DFT results

Compound, Space group, System, Method, Remark, Result, experiment
HoMgPS, Pnma, no spin, r2SCAN+rVV10, -, mass density 4.61 g/cm^3, -
AgBi3, #6, -, r2SCAN+rVV10, -, mass density 9.88 g/cm^3; decomposition energy (negative if stable) 19 meV/atom; cohesive energy (E_coh) 2.68 eV per atom; electronic density of states at the Fermi level N(E_F) 0.17 per eV per atom, -
Sc3In2N5, #164, -, r2SCAN, -, formation energy -1.3 eV per atom, -
ScInO3, #148, -, derived from DFT (r2SCAN), -, E_g (r2SCAN starting point of G0W0) 3.90 eV, -
Mo2S7, #143, -, r2SCAN+rVV10, -, mass density 3.82 g/cm^3; decomposition energy (negative if stable) 37 meV/atom; cohesive energy (E_coh) 4.35 eV per atom, -
MnCoAs, #62, -, r2SCAN, -, mass density 7.87 g/cm^3; decomposition energy (negative if stable) 37 meV/atom; cohesive energy (E_coh) 3.90 eV per atom; electronic density of states at the Fermi level N(E_F) 0.25 per eV per atom, -
Fe3Co3Pt2, #166, -, r2SCAN, -, shear elastic modulus 74 GPa; E 197 GPa, -
MnTcO3, #161, (01-15) surface plane, r2SCAN, may be polar, surface energy 1.4 J m-2, -
SrCaMoTe4, #10, -, r2SCAN, -, formation energy -1.2 eV per atom, -
Li5InO4, Pmmn, -, r2SCAN, -, net magnetization 0.0 μB per atom, -
Ag4Hg3Sn2Se9, #1, -, r2SCAN+rVV10, -, formation energy -0.2 eV per atom, -
WO3, P63cm, -, HSEsol, -, formation energy -2.2 eV per atom, WO3 (P21/c): formation enthalpy -842.9 kJ/mol